First-principles data

Calculations on GeSiO₄ (space group P-6m2) with DFT-PBE yield a mean electron mass of 0.51 electron masses.
Calculations on diniobium pentoxide (space group I4/mmm) with DFT-PBEsol yield a volume of 18.8 Å³ per atom. Measurements on Nb2O5 (C2/c) find a volume of 11.91 Å³/atom (diffraction).
Calculations on AlIn₂P₂As (space group P3m1) (under 6 GPa pressure) with HSE06@PBE yield a calculated smallest direct gap of 1.762 eV.
Calculations on TiAg₄S₄ (space group I-42m) with DFT-PBEsol (remark: doubtful) yield a hole mass (harmonic mean over directions) of 1.197 m_e.
Calculations on a sheet of LaTe3 with DFT-PBEsol yield a work function of 5.19 eV.
With r²SCAN+D3(BJ), we obtain for RhRu₁₁ (space group Amm2) a calculated band gap of 0.00 eV.
With PET-OMAD-S (machine-learned potential), we obtain for Bi₂Mg₂Ca (space group P-3m1) ((0001) plane strained biaxially by +1%) (remark: without LO-TO splitting) a top optical phonon of 227 cm⁻¹.
With DFT-PBEsol, we obtain for bcc columbium a volume of 17.5 Å³ per atom. Experimentally, it has a volume of 17.98 Å³/atom (diffraction).
Calculations on Al₇CoTi₄ (space group Imm2) ((001) plane strained biaxially by -4.5%) with DFT-PBE yield a lattice constant a of 3.710 Å, a lattice constant b of 3.738 Å, a lattice constant c of 24.95 Å, a density of 4.216 g/cm³, a mean distance to the nearest neighbour of 2.638 Å and a shortest distance from Ti to its first shell of neighbours of 2.634 Å.
Calculations on GaIn₃S₄ (space group I-42m) with PET-MAD-S 1.6 (machine-learned potential) (remark: without LO-TO splitting) yield a top optical phonon of 357 cm⁻¹.
Calculations on AlY₂BN₄ (space group Cm) (under 10 GPa pressure) with DFT (r2SCAN) yield a calculated smallest direct gap of 2.592 eV.
Calculations on Hf3ZrN4 (space group C2/m) (-2% uniaxial strain along [001]) with DFT-PBEsol yield a lattice constant a of 10.63 Å, a lattice constant b of 3.198 Å, a lattice constant c of 5.410 Å, a density of 12.49 g/cm³, a mean distance to the nearest neighbour of 2.228 Å and a shortest distance from Hf to its first shell of neighbours of 2.216 Å.
With DFT (r2SCAN), we obtain for Cr₄CaS₈ (space group R-3m) (FM state) a net moment of 0.77 μB per atom.
With DFT-PBEsol, we obtain for ZrHfC₂O₈ (space group I-4m2) (under 3 GPa pressure) a lattice constant a of 6.349 Å, a lattice constant c of 5.429 Å, a density of 6.401 g/cm³, a mean distance to the nearest neighbour of 1.519 Å, a shortest distance from O to its first shell of neighbours of 1.394 Å and a longest distance from O to its first shell of neighbours of 1.394 Å.
With SevenNet-l3i5+D3(BJ) (machine-learned potential), we obtain for BiAgO₂ (space group P4mm) a volume of 15.2 Å³ per atom.
Calculations on hafnium(IV) carbide (space group P6₃mc) with PET-OMat-S (machine-learned potential) yield a lowest optical phonon at the zone centre (negative if imaginary) of 81.94 cm⁻¹.
With HSEsol, we obtain for Ga₄Tl₄SSe₇ (space group Pm) a calculated smallest direct gap of 0.497 eV.
With MACE-MPA-0 (machine-learned potential), we obtain for CdMn₅S (space group P4/mmm) a shear modulus (Hill average) of 37.60 GPa, a Young's modulus (Hill average) of 98.43 GPa, an elastic constant C11 of 119.3 GPa, an elastic constant C12 of 89.09 GPa, an elastic constant C13 of 49.18 GPa and an elastic constant C33 of 159.3 GPa.
Calculations on Co5N8 (space group F-43m) with DFT (LDA) (remark: doubtful: it includes the strain energy of another functional's geometry) yield an energy of formation of 0.11 eV per atom.
With DFT-PBEsol, we obtain for OsCrO₆ (space group P4/mbm) (under biaxial strain of +1% in the (001) plane, other dimensions fixed) a density of states within about 0.4 eV of the Fermi level of 0.453 states/eV per atom, an energy relative to the unstrained cell of 2.002 meV/atom and a mean in-plane stress, positive in tension of 2.620 GPa.
With RPBE, we obtain for CuGeSSe (space group Pmn21) a density of states within about 0.2 eV of the Fermi level of 0.443 states/eV per atom.
Calculations on 2H-stannic sulfide with PBE0 yield a calculated smallest direct gap of 3.412 eV. Experimentally, SnS2 (P-3m1) has a smallest direct gap of 2.88 eV (optical measurement).
With r²SCAN+rVV10, we obtain for Ge2SSe (space group Amm2) a mean electron mass of 0.26 electron masses.
Calculations on strontium gallium tantalate (space group I4/m) ((001) plane strained biaxially by +0.5%) with DFT-PBE yield a strain normal to the (001) plane of -0.442 %.